We ran PBE+D4 on Cs in P63/mmc (remark: doubtful) and found that its energy relative to the bcc structure is -8.12 meV/atom.
We ran PBEsol on PMnO3 in P4mm (at 5 GPa) and found that its net magnetic moment is 0.55 μB/atom.
When TaNbO5 in Pmn2_1 (uniaxial [001] strain of +3%, laterally clamped) is calculated with HSE06@PBE, the theoretical band gap is 4.00 eV.
When LaAl2BiO6 in R32 is calculated with PBE, the density is 7.430 g/cm³, the mean distance to the nearest neighbour is 2.028 Å, the lattice constant a is 5.414 Å, the lattice constant c is 13.15 Å and the mean distance from the Al site to its 6 nearest neighbours is 1.928 Å.
We ran GW (G₀W₀@PBE) on 2H delafossite CuInO2 (-3.6% biaxial strain parallel to (0001), zero out-of-plane strain) and found that its theoretical band gap is 1.76 eV.
We ran SevenNet-0 (machine-learned potential) on Al3SbAs2 in P3m1 and found that its elastic constant C44 is 21.58 GPa, its Poisson's ratio (Hill average) is 0.319, its Vickers hardness (empirical estimate) is 3.654 GPa, its longitudinal speed of sound in a polycrystal is 4.877 km/s, its transverse speed of sound in a polycrystal is 2.517 km/s and its elastic Debye temperature is 284.9 K.
We ran r2SCAN on LaCrTeO6 in P-31c and found that its largest spin moment on one atom is 2.827 μB.
We ran PBE on ordered AlP0.2As0.4Sb0.4 in Cm (remark: without LO-TO splitting) and found that its highest zone-center phonon frequency is 398 cm-1.
When ordered Al0.25In0.75P in P-43m is calculated with PET-OMat-S (machine-learned potential) (remark: without LO-TO splitting), the highest zone-center phonon frequency is 380 cm-1.
We ran LDA on hexagonal close-packed Na and found that its volume is 33.3 Å³/atom. In experiments on Na (P63/mmc), the volume is 37.81 Å³/atom (5 K, diffraction).
When CdTe ([111] axis strained uniaxially by +1%) is calculated with PET-OMAD-S+D3(BJ) (machine-learned potential), the volume is 33.1 Å³/atom. When unstrained CdTe (F-43m) is measured, the volume is 34.01 Å³/atom (diffraction).
When 2H-SiC in P63mc is calculated with PBEsol, the energy relative to the Cm structure is -265.1 meV/atom.